DFT (r2SCAN) gives ordered Si<sub>0.5</sub>Ge<sub>0.5</sub> (C2/m) a bulk modulus of 84 GPa. PBE+D3(BJ) predicts that ordered In<sub>0.125</sub>Ga<sub>0.625</sub>Al<sub>0.25</sub>Se (P3m1) (-1.5% biaxial strain in the (0001) plane) has a lattice constant a of 3.738 Å, a lattice constant c of 32.54 Å, a density of 4.847 g/cm³, a mean distance to the nearest neighbour of 2.481 Å, a shortest distance from Ga to its first shell of neighbours of 2.450 Å and a longest distance from Ga to its first shell of neighbours of 2.609 Å. PET-OMAD-S (machine-learned potential) gives CdZn<sub>5</sub>O<sub>6</sub> (cadmium zinc oxide) (Cm) (+1% uniaxial strain along [100]) an energy relative to the unstrained cell of 0.345 meV/atom and a uniaxial stress, positive in tension of 0.938 GPa. DFT (PBEsol) predicts that ordered Hf<sub>0.25</sub>Zr<sub>0.75</sub>O<sub>2</sub> (P-42m) has a formation energy of -3.5 eV per atom. PBE0 predicts that GaAl<sub>2</sub>Sb<sub>3</sub> (gallium aluminum antimonide) (I-4m2) has a computed band gap of 2.1 eV. PET-MAD-S 1.6 (machine-learned potential) gives PbSiGe<sub>2</sub> (P3m1) (+0.75% biaxial strain in the (0001) plane) an energy relative to the unstrained cell of 1.055 meV/atom and a mean in-plane stress, positive in tension of 0.849 GPa. CHGNet 0.3.0 (machine-learned potential) gives ordered AlP<sub>0.75</sub>Sb<sub>0.25</sub> (Cm) (+3.6% shear strain between [010] and [001]) an energy relative to the unstrained cell of 1.297 meV/atom and a shear stress of 0.538 GPa. MS2 gives pyrochlore Lu<sub>2</sub>Ti<sub>2</sub>O<sub>7</sub> a hole mass (harmonic mean over directions) of 1.182 m_e. B3PW91 predicts that SnSi2 (P-3m1) has a computed smallest direct gap of 0.889 eV. PBE0 gives cubic K3Bi (Fm-3m) (+1% uniaxial strain along [110]) a computed smallest direct gap of 1.362 eV. LDA (VWN) gives Be<sub>2</sub>Ge (beryllium germanide) (Fm-3m) (+2.25% biaxial strain in the (110) plane, other dimensions held) a density of states within about 0.2 eV of the Fermi level of 0.087 states/eV per atom. MACE-MPA-0 (machine-learned potential) predicts that TiOsTe (titanium osmium telluride) (F-43m) has a shear modulus (Hill average) of 51.85 GPa, a Young's modulus (Hill average) of 142.4 GPa, an elastic constant C11 of 248.5 GPa, an elastic constant C12 of 155.7 GPa, an elastic constant C44 of 55.85 GPa and a Poisson's ratio (Hill average) of 0.373. SevenNet-l3i5 (machine-learned potential) gives ZrPt<sub>3</sub>Si<sub>4</sub> (zirconium platinum silicide) (Pm) (+1.5% biaxial strain in the (001) plane) an energy relative to the unstrained cell of 2.854 meV/atom and a mean in-plane stress, positive in tension of 1.782 GPa. DFT (PBE) gives paraelectric CsH<sub>2</sub>PO<sub>4</sub> (+1.5% biaxial strain in the (001) plane, other dimensions held) an energy relative to the unstrained cell of 0.706 meV/atom and a mean in-plane stress, positive in tension of 0.823 GPa. DFT (r2SCAN) gives BaPbZrHfO<sub>6</sub> (P4mm) (at 5 GPa) (remark: doubtful) a mean electron effective mass of 0.82 electron masses. Measurements on LiIn (Fd-3m) find a density of 5.158 g/cm³ (single crystal, 293 K). DFT (r2SCAN) gives intermetallic LiIn (Pm-3m) a density of 5.307 g/cm³, a mean distance to the nearest neighbour of 2.914 Å, a lattice constant a of 3.365 Å and a shortest distance from In to another atom of 2.914 Å. rSCAN gives TiMoN<sub>2</sub> (titanium molybdenum nitride) (Pmm2) a density of states within about 0.2 eV of the Fermi level of 0.060 states/eV per atom. DFT (PBE) gives intermetallic GaSn (I-4m2) (remark: without LO-TO splitting) a highest zone-center phonon frequency of 136 cm⁻¹. DFT (r2SCAN) predicts that intermetallic Cr<sub>2</sub>VWMn<sub>4</sub> (R-3m) has a density of states within about 0.2 eV of the Fermi level of 1.136 states/eV per atom. WC predicts that AgInBi (Imm2) (-2% uniaxial strain along [010]) has a volume of 24 Å³ per atom. rev-vdW-DF2 gives WCrO<sub>6</sub> (tungsten chromium oxide) (P2<sub>1</sub>/m) (+3% biaxial strain in the (001) plane, other dimensions held) a mean electron effective mass of 1.50 electron masses. PET-OMat-S (machine-learned potential) predicts that TaNbCSi (R3m) has a shear modulus (Hill average) of 38.82 GPa, a Young's modulus (Hill average) of 108.9 GPa, an elastic constant C11 of 255.6 GPa, an elastic constant C12 of 130.0 GPa, an elastic constant C13 of 161.9 GPa and an elastic constant C33 of 258.7 GPa. DFT (LDA) gives Sc<sub>3</sub>LaC (scandium lanthanum carbide) (Pm-3m) a lowest optical phonon at the zone centre (negative if imaginary) of 86.28 cm⁻¹. In experiments on unstrained SrTiO3 (Pm-3m), the volume is 11.91 Å³/atom (diffraction). rigid-ion Morse (force field) predicts that cubic SrTiO3 (Pm-3m) (+0.5% uniaxial strain along [001]) has a volume of 12 Å³ per atom.